Calculated properties

[PBE0] CdCeCsSe3 in Cmcm, No. 63: calculated bandgap = 3.76 eV [lab value: band gap = 2.4 eV (orthorhombic)]
[r2SCAN0] magnetoplumbite-type barium ferrite, lattice parameters and atomic positions from r2SCAN+U: calculated bandgap = 4.05 eV
[HSEsol] sulvanite VCu3S4: calculated bandgap = 2.04 eV [lab value: optical gap = 1.3 eV (at an unstated temperature, by infrared absorption)]
[LAK] Pb2V3O18Se5 in Pnma, No. 62, lattice parameters and atomic positions from r2SCAN+U: calculated bandgap = 2.04 eV [lab value: Pb2V3O18Se5 (orthorhombic): band gap = 3.14 eV]
[PBE0] ZnYCsSe3 in Cmcm, No. 63: calculated bandgap = 3.80 eV [lab value: band gap = 2.29 eV (orthorhombic, single crystal, (001) face)]
[BLYP] α-manganese molybdate: calculated bandgap = 1.33 eV
[DD-RSH-CAM with spin-orbit coupling] VPbO3Cl in Pnma, No. 62, geometry optimized at the r²SCAN+rVV10 level: calculated bandgap = 3.94 eV [lab value: band gap = 2.25 eV (powder, diffuse reflectance)]
[evGW0] chalcopyrite cadmium germanium phosphide, r2SCAN-optimized structure: calculated bandgap = 1.73 eV [lab value: band gap = 1.8 eV]
[HSE06+D3] Bi4O9B2 in P21/c, No. 14: calculated bandgap = 4.05 eV [lab value: band gap = 3.02 eV]
[optB88-vdW] In3CuK2Se6 in C2/c, No. 15: calculated bandgap = 0.61 eV
[G0W0@r2SCAN] cubic lead difluoride, r2SCAN-optimized structure: calculated bandgap = 7.14 eV [lab value: band gap = 5.0 eV (cubic)]
[r2SCAN0] BeI2 in I41/acd: calculated bandgap = 6.12 eV
[PBE0] TbRbSe2 in R-3m, No. 166 (remark: 4f levels left out): calculated bandgap = 3.40 eV
[G0W0@r2SCAN] Sn2ZnSr2OS6 in P-421m, No. 113, r2SCAN-optimized structure: calculated bandgap = 3.81 eV [lab value: band gap = 3.52 eV (tetragonal)]
[CAM-B3LYP] scheelite-type barium molybdate in I41/a, No. 88, r2SCAN-optimized structure: calculated bandgap = 8.79 eV [lab value: optical gap = 4.3 eV (scheelite, powder, solid-state synthesis at 900 C, crystallite size 154 nm, UV-Vis absorption)]
[PBE0] rubidium iron molybdate (RbFeMo2O8) in P-3m1, No. 164: calculated bandgap = 4.68 eV
[B3LYP] vacancy-ordered double perovskite Rb2SnBr6 in Fm-3m, on the r2SCAN+rVV10 structure: calculated bandgap = 2.49 eV
[HSEsol] MoSi2-type Al2Os: calculated bandgap = 0.96 eV
[HSE] cubic rubidium calcium fluoride: calculated bandgap = 8.57 eV [lab value: band gap = 10.8 eV (perovskite, impurity luminescence excitation spectrum)]
[r2SCANh] iridium diselenide (IrSe2) in Pnma, No. 62: calculated bandgap = 0.75 eV [lab value: optical gap = 1.0 eV (orthorhombic, polycrystal, p-type, approximate value)]
[PBEsol+DMFT at 600 K with a fixed double counting, paramagnetic] chromium diantimonide (CrSb2) in Pnnm, No. 58, r2SCAN-optimized structure: calculated bandgap = 0.00 eV [lab value: band gap = 0.16 eV (marcasite/loellingite type, 300 to 550 K, thermal gap, from slope Eg/2kT, resistivity vs temperature)]
[an optimally tuned hybrid with spin-orbit coupling] chalcopyrite cadmium tin phosphide in I-42d, No. 122, geometry optimized at the r²SCAN+rVV10 level: calculated bandgap = 1.14 eV [lab value: band gap = 1.17 eV]
[PBE0] rock-salt sodium bromide in Fm-3m, No. 225, geometry optimized at the r²SCAN+rVV10 level: calculated bandgap = 6.19 eV [lab value: band gap = 7.5 eV (NaCl structure)]
[HSE] antifluorite lithium sulphide in Fm-3m, No. 225: calculated bandgap = 4.34 eV